BaCa2P2 [P-3m1, No. 164] (-1.5% uniaxial strain along [11-20]) was studied in MACE-MPA-0 (machine-learned potential), where its volume per atom equals 30 Å^3/atom.
Within GGA-PBEsol, Mg2AuAg [Fm-3m, No. 225] is found to have an e-ph coupling constant of 0.270 and an electron mean free path at 300 K of 21.81 nm.
Within PET-MAD-S 1.6 (machine-learned potential), NaLiAl2O4 [R-3m, No. 166] (1 + 1 superlattice) is found to have an elastic stiffness c44 of 77.77 GPa, a Hill-averaged Poisson ratio of 0.190, a longitudinal sound speed in the polycrystalline material of 9.126 km/s, a transverse elastic wave velocity in the polycrystal of 5.648 km/s and a Debye temperature from elastic constants of 903.6 K.
Within PET-OMAD-S (machine-learned potential), Ge5SSe3Te [R3m, No. 160] is found to have a minimum optical phonon frequency ω_min at the Γ point (imaginary modes negative) of 43.18 cm⁻¹.
Cs3RbCu2AsP [Pm, No. 6] was studied in r2SCAN meta-GGA, where its electron effective mass equals 0.42 m₀.
BaTe [Pm-3m] (at 1.5 GPa) was studied in HSE06 hybrid DFT, where its computed electronic band gap equals 1.4 eV.
Within MACE-MPA-0 (machine-learned potential), Na2Al2S3Te [C2, No. 5] is found to have an incompressibility of 31 GPa.
Tl2HfZrS4Cl2 [Pm] was studied in r2SCAN+SOC (remark: doubtful), where its electron effective mass equals 0.95 m₀.
Within r2SCAN meta-GGA, Hf2V2C3 [I4/mmm, No. 139] is found to have a formation energy of -0.6 eV per atom.
BaSrAg2Te2F2 [P4mm] was studied in GGA-PBEsol, where its electron effective mass equals 0.23 m₀.
AuGeAs2 [C2/m, No. 12] (at 5 GPa) was studied in HISS+SOC, where its computed electronic band gap equals 0.0 eV.
Within GGA-PBEsol, A-type lutetium oxide is found to have a volume per atom of 12 Å^3/atom. Experimentally, Lu2O3 (I213) has a volume of 14.02 Å³/atom (diffraction).